Q: What does HSE06 give for CdZn3S3Te (P3m1, No. 156) (at 2 GPa) (remark: without LO-TO splitting)?
A: The ω_max(Γ) is 344 1/cm.

Q: What does PBEsol give for MgInAlO4 (Imma, No. 74)?
A: The conduction-band effective mass is 0.30 m₀.

Task: estimate the MACE-MPA-0 (machine-learned potential) result for ZrTi2CuIn2 (I4/mmm, No. 139).
Answer: E_f -0.16 eV per atom

Q: What does LDA give for CaYAgTe3 (Cmcm, No. 63) (remark: doubtful: it includes the strain energy of another functional's geometry)?
A: The E_f is -1.14 eV per atom.

Task: estimate the PET-MAD-S 1.6 (machine-learned potential) result for Rb3YBr6 (R-3, No. 148).
Answer: lowest ω_opt(Γ) (< 0 if imaginary) 33.02 1/cm

Q: What does PBEsol give for NaHI2 (I4/mcm, No. 140) (remark: doubtful: the cell is unstable against strain in DFT)?
A: The c11 is 12.76 GPa, the c12 is 35.06 GPa, the c13 is 5.68 GPa, the c33 is 20.40 GPa and the c44 is 1.76 GPa.

Task: estimate the rev-vdW-DF2 result for BaNi3Li2 (P6/mmm, No. 191).
Answer: E_f 0.02 eV per atom

Task: estimate the LDA result for InGa2AlAsSb3 (Cm, No. 8).
Answer: volume per atom 27.8 Å³/atom

Task: estimate the r2SCAN result for Ca2O2BrCl2 (C2/m, No. 12).
Answer: avg. distance from Cl to its 3 NNs 2.824 Å and avg. distance from Br to its 3 NNs 3.103 Å

Task: estimate the HISS result for InCdVBr6 (P312, No. 149) (on the lattice of InMnVBr6).
Answer: calculated band gap 0.00 eV

Task: estimate the optB88-vdW result for Ir2SeSF2 (Pm, No. 6).
Answer: ΔE_mix vs. R3m IrSF and R3m IrSeF -1.035 meV per atom

Task: estimate the r2SCAN result for Sc4Au4Cu3Ag (I4mm, No. 107).
Answer: volume per atom 17.1 Å³/atom

Task: estimate the sX-LDA result for CdNiC2O6 (R-3, No. 148).
Answer: largest on-site spin moment 1.838 Bohr magnetons

Q: What does PBE0+SOC give for GaAlB2Sb4 (Pmm2, No. 25)?
A: The calculated band gap is 0.99 eV.

Task: estimate the r²SCAN+D4 result for lithium hydride (LiH) (R3m, No. 160) (-4.5% biaxial strain in the (0001) plane, other dimensions held).
Answer: lowest ω_opt(Γ) (< 0 if imaginary) 240.4 1/cm, mean high-frequency relative permittivity 3.852, polarization-averaged long-wavelength refractive index 1.962 and birefringence (ne − no) 0.038
Experimentally, unstrained LiH (Fm-3m) has an electronic permittivity of 3.6 (table mostly at 300 K) and a refractive index of 1.9 (prism indices at 436-589 nm extrapolated to infinite wavelength).

Q: What does PBEsol give for Li4CdN2 (R-3m, No. 166)?
A: The total (electronic + ionic) dielectric constant is 11.1.

Task: estimate the PBEsol result for Ti2Cr (Cmcm, No. 63) (-2.4% uniaxial strain along [010]) (remark: without LO-TO splitting).
Answer: ω_max(Γ) 279 1/cm

Task: estimate the r2SCAN result for Mg2HfO4 (C2/m, No. 12) (remark: without LO-TO splitting).
Answer: ω_max(Γ) 745 1/cm

Task: estimate the r²SCAN+SOC result for PtZn2Ge (P6_3/mmc, No. 194).
Answer: volume per atom 15.8 Å³/atom

Q: What does PBEsol give for Cu3AsSe4 (I-42m, No. 121)?
A: The density of electronic states g(E) within roughly 0.4 eV on either side of the Fermi level is 0.394 states/eV per atom.

Task: estimate the r2SCAN result for HfSnO4 (Cmmm) (at 3 GPa).
Answer: a-axis lattice constant 6.732 Å, b lattice parameter 6.784 Å, length of lattice vector c 3.189 Å, density 8.237 g/cm³, mean NN distance 2.061 Å and shortest center-to-vertex distance in the Sn coordination polyhedron 2.053 Å

Task: estimate the HSE06 result for ScIn2N3 (P3m1, No. 156) (-2% biaxial strain in the (0001) plane).
Answer: calculated lowest direct band-gap energy E_dir 1.698 eV

Task: estimate the PBEsol result for Ti4Ta4SiGe3 (Amm2) (-2.4% biaxial strain in the (100) plane).
Answer: a-axis lattice constant 5.375 Å, b lattice parameter 5.186 Å, length of lattice vector c 13.74 Å, density 10.07 g/cm³, mean NN distance 2.544 Å and shortest center-to-vertex distance in the Ge coordination polyhedron 2.519 Å

Q: What does r2SCAN give for BaZnBiF (P4/nmm, No. 129)?
A: The density is 7.125 g/cm³, the mean NN distance is 2.750 Å, the a-axis lattice constant is 4.546 Å, the length of lattice vector c is 9.713 Å and the ⟨dNN⟩ (Zn site, 8-fold coordination) is 3.020 Å.

Task: estimate the PET-OMat-S (machine-learned potential) result for Sc5Cr (Cmmm, No. 65) (remark: not the ground state; without LO-TO splitting).
Answer: ω_max(Γ) 240 1/cm

Task: estimate the rev-vdW-DF2 result for Zr2CSi (Pmn21).
Answer: density of electronic states g(E) within roughly 0.2 eV on either side of the Fermi level 0.331 states/eV per atom

Q: What does RPA@r²SCAN give for trihafnium tetranitride (Hf3N4) (C2/m, No. 12)?
A: The E_f is -1.72 eV per atom.

Task: estimate the HSE12s result for SrMgCu2Hg2 (P-3m1, No. 164).
Answer: density of electronic states g(E) within roughly 0.2 eV on either side of the Fermi level 0.357 states/eV per atom

Q: What does rigid-ion Morse (force field) give for monoclinic scandium(III) oxide (-0.75% uniaxial strain along [001])?
A: The strain energy is 0.656 meV per atom and the longitudinal stress in uniaxial tension (+) or compression (−) is -2.424 GPa.

Task: estimate the PBEsol result for NaKSeS (P3m1, No. 156).
Answer: E_f -0.81 eV per atom

Q: What does HSE06+D3(BJ) give for 1T-niobium(IV) selenide (P-3m1, No. 164) (+5.4% shear strain between [11-20] and [0001])?
A: The lowest ω_opt(Γ) (< 0 if imaginary) is 157.4 1/cm.

Q: What does MS-B86bl give for Zr3Ga (Pm-3n)?
A: The volume per atom is 20.8 Å³/atom.